When A15 Nb3Si [Pm-3n] (at 8 GPa) is calculated with rSCAN, the DOS within ~0.2 eV of E$_{F}$ is 1.209 states/eV per atom. We ran PBEsol on B2 YRh [Pm-3m] and found that its DOS within ~0.2 eV of E$_{F}$ is 0.521 states/eV per atom. We ran PBEsol on VCuI2F [C2/m] (at 6 GPa) and found that its cell length a is 7.730 Å, its cell parameter along the b axis is 7.170 Å, its c is 7.488 Å, its crystal density is 6.418 g cm⁻³, its average nearest-neighbour interatomic distance is 2.362 Å and its d$_{min}$(V–first shell) is 1.932 Å. When orthorhombic SnGe$_{2}$O$_{6}$ [C222] is calculated with HSE06@PBE, the calculated min. direct gap is 4.371 eV. We ran PBEsol on spinel CdIn$_{2}$O$_{4}$ and found that its mean atomic volume is 13.9 Å³/atom. In experiments on it, the volume is 13.75 Å³/atom (diffraction). When InGa3AlN5 [Imm2] is calculated with SevenNet-0 (machine-learned potential), the formation energy from the elements is -0.55 eV/atom. When orthorhombic In$_{2}$GaSb$_{3}$ [Imm2] is calculated with optB88-vdW (remark: without LO-TO splitting), the highest phonon wavenumber at q = 0 (without LO–TO splitting) is 210 cm⁻¹. We ran PBE+D3(BJ) on trigonal InGa$_{3}$TeSe$_{3}$ [P3m1] (+3% equibiaxial strain in (0001), other strain components zero) and found that its average nearest-neighbour interatomic distance is 2.575 Å, its d$_{min}$(Te–first shell) is 2.793 Å and its longest Te–neighbour distance in the first coordination sphere is 2.793 Å. We ran PBE on cubic KVH$_{3}$ [Pm$\bar{3}$m] (remark: doubtful) and found that its conduction-band effective mass is 1.11 m₀. When a sheet of HfZrSe4 (+3% uniaxial strain along a shortest lattice vector) is calculated with rVV10, the calculated energy band gap is 0.37 eV. When orthorhombic Ag$_{2}$CuSn [Pmn2$_{1}$] (at 8 GPa) is calculated with PBEsol, the mean atomic volume is 15.8 Å³/atom. We ran PBEsol on β-MnO$_{2}$ [P4$_{2}$/mnm] ((100) biaxial strain, ε = -1.5%) and found that its DOS within ~0.2 eV of E$_{F}$ is 0.215 states/eV per atom, its maximum spin magnetic moment on a single atom is 2.397 μ_B, its ΔE vs. the undeformed cell is 2.141 meV per atom and its half-trace of the in-plane stress tensor (compression negative) is -2.756 GPa. In the lab, unstrained MnO2 (rutile, P42/mnm) shows an ordered moment of 2.34 μB (for Mn, neutron scattering).